cadmium metasilicate (space group R3̄c) by DFT (r2SCAN) → volume per atom 9.2 Å³ per atom [experiment: CdSiO3 (P21/c): volume 12.62 Å³/atom (293 K, diffraction)]
LiLa₂AgO₂S₂ (space group P4̄m2) by hybrid DFT (HSE06) → volume per atom 18.2 Å³ per atom
Co₅Cu (space group P2/m) by PET-OMat-S (machine-learned potential) → volume per atom 11.0 Å³ per atom
Ta₈Ru₃Zn (space group P4/mmm) by DFT (PBEsol) → volume per atom 16.2 Å³ per atom
Ta₃Si (space group I4̄) by vdW-DF2 → volume per atom 17.9 Å³ per atom
NiPtAl₂ (space group P4/mmm) by DFT-LDA → volume per atom 12.8 Å³ per atom
Ti₈C₂N₃ (space group C2/m), pressurized to 6 GPa by CHGNet 0.3.0 (machine-learned potential) → volume per atom 11.5 Å³ per atom
cubic aluminium nitride (space group F4̄3m), pressurized to 12 GPa by vdW-DF-cx → volume per atom 10.1 Å³ per atom [experiment: AlN (P63mc) at ambient pressure: volume 10.43 Å³/atom (diffraction)]
MoPd₄ (space group I4/m), (001) biaxial strain, ε = +1% by MACE-MPA-0 (machine-learned potential) → volume per atom 15.4 Å³ per atom
C₄H₁₀Br₂CuN₁₀ (space group P1̄) by r²SCAN+D3(BJ) → volume per atom 10.6 Å³ per atom [experiment: volume 11.06 Å³/atom (295 K, diffraction)]
CaLaFe₄Pb₄ (space group P4/mmm) by DFT (PBEsol) → volume per atom 22.0 Å³ per atom
PtAg3Cu4 (space group Pmm2), +1% biaxial strain in the (100) plane by EAM (force field) → volume per atom 14.4 Å³ per atom
AgSbH₆ (space group P4/mmm), P4/mmm chemical order, 33% hetero-pairs by DFT (r2SCAN) → volume per atom 13.1 Å³ per atom
LiZrPdAl (space group P4₂/mmc) by DFT (r2SCAN) → volume per atom 16.2 Å³ per atom
Ca₃SnGe₅P₆ (space group Cm) by PET-OMat-S (machine-learned potential) → volume per atom 22.1 Å³ per atom
Mg₂Y₃Ga (space group P3̄m1) by DFT (PBEsol) → volume per atom 24.6 Å³ per atom
D022 vanadium trialuminide, (110) biaxial strain, ε = +2% by DFT-LDA → volume per atom 14.6 Å³ per atom
C₇H₈N₄S (space group P2₁) by r²SCAN+D3(BJ) (remark: doubtful: the cell isn't fully relaxed) → volume per atom 10.0 Å³ per atom [experiment: volume 10.49 Å³/atom (296 K, diffraction)]
ordered In₀.₂Ga₀.₈P₀.₈Sb₀.₂ (space group Imm2), (001) biaxial strain, ε = -2% by GFN1-xTB (tight binding) → volume per atom 23.5 Å³ per atom
Sc4RuNi (space group I422), at 4 GPa by DFT (PBEsol) → volume per atom 18.0 Å³ per atom
NaLiGaSbS₄ (space group P2/m) by PET-OMAD-S (machine-learned potential) → volume per atom 19.1 Å³ per atom
C₆H₈O₄ (space group P1), pressurized to 3 GPa by r²SCAN+D3(BJ) (remark: doubtful: the cell's symmetry or starting geometry may have kept it from a lower structure) → volume per atom 7.6 Å³ per atom [experiment: C6H8O4 (P1) at ambient pressure: volume 9.21 Å³/atom (293 K, diffraction)]
WTi₃O₈ (space group Immm), (001) biaxial strain, ε = +2.4% by DFT (PBEsol) (remark: doubtful) → volume per atom 11.0 Å³ per atom
LiScBi₂O₆ (space group R3) by DFT (PBEsol) → volume per atom 13.4 Å³ per atom
L10 VRh, +1% uniaxial deformation along [100] by r²SCAN+SOC → volume per atom 13.5 Å³ per atom [experiment: unstrained VRh (P4/mmm): volume 13.58 Å³/atom (diffraction)]
HfPd₄Al₃ (space group R3̄m), (0001) biaxial strain, ε = -2% by DFT (PBEsol) → volume per atom 14.9 Å³ per atom
ScSbS (space group P4/nmm), +3% uniaxial strain along [001] by DFT (PBEsol) → volume per atom 21.6 Å³ per atom
MnFe₃Ni₁₂ (space group P4/mmm), -0.5% uniaxial deformation along [110] by DFT (r2SCAN) → volume per atom 10.9 Å³ per atom
skutterudite EuRu₄Sb₁₂ by PET-OMat-S (machine-learned potential) → volume per atom 24.4 Å³ per atom
ordered AlZrTe₀.₅Se₀.₅ (space group P4mm), (110) biaxial strain, ε = +2% by DFT (r2SCAN) → volume per atom 22.2 Å³ per atom
R-diniobium pentoxide, (010) biaxial strain, ε = -2% by MACE-MPA-0+D3(BJ) (machine-learned potential) → volume per atom 14.2 Å³ per atom [experiment: unstrained Nb2O5 (C2/m): volume 14.64 Å³/atom (diffraction)]
rock-salt NbC (space group Fm-3m) by MEAM (force field) → volume per atom 11.9 Å³ per atom [experiment: volume 11.16 Å³/atom (diffraction)]